DFT results

wurtzite manganese monotelluride; r2SCAN+rVV10; max. atomic moment: 4.34 μ_B; saturation magnetization: 0.00 T; ferromagnetic stabilization energy relative to the lowest competing magnetic order: -100 meV per magnetic atom [experimental value: MnTe (NiAs type, P63/mmc): ordered moment = 5 μB (for Mn)]
RbAuS in #63; HSE; mean atomic volume: 32 Å3/atom [experimental value: volume = 29.63 Å³/atom (diffraction)]
La$_{2}$TeI$_{2}$ in #164; vdW-DF-cx; mean atomic volume: 38 Å3/atom
NaPd2CuZn2 in Cmmm; r²SCAN; ΔE$_{f}$: -0.3 eV/atom
Gd2ZnSb4 in P-4m2; r2SCAN+rVV10; mass density: 7.84 g cm⁻³; signed distance to the hull of all other phases (positive above): -2 meV/atom; cohesive energy E$_{c}$: 3.86 eV/atom; density of states at the Fermi energy: 0.32 per eV per atom
Ca$_{2}$ZrAu$_{3}$Sn$_{3}$ in #44; r²SCAN; mass density: 8.39 g cm⁻³; signed distance to the hull of all other phases (positive above): -1 meV/atom; cohesive energy E$_{c}$: 4.04 eV/atom; density of states at the Fermi energy: 0.38 per eV per atom
LaSnF$_{7}$ in #59; r²SCAN; ΔE$_{f}$: -3.5 eV/atom
β-LuAlB$_{4}$; r²SCAN; ΔE$_{f}$: -0.5 eV/atom
HfAuGa in P-6m2; r²SCAN; compression modulus: 145 GPa
haydeeite (Cu$_{3}$Mg(OH)$_{6}$Cl$_{2}$); r2SCAN+rVV10; mass density: 3.39 g cm⁻³; signed distance to the hull of all other phases (positive above): -21 meV/atom; cohesive energy E$_{c}$: 3.90 eV/atom
Zr$_{3}$Pt$_{3}$Sb$_{4}$ in #220; r²SCAN; computed E$_{gap}$: 0.9 eV
SrCo$_{5}$P$_{3}$ in #63; r²SCAN; mean atomic volume: 13 Å3/atom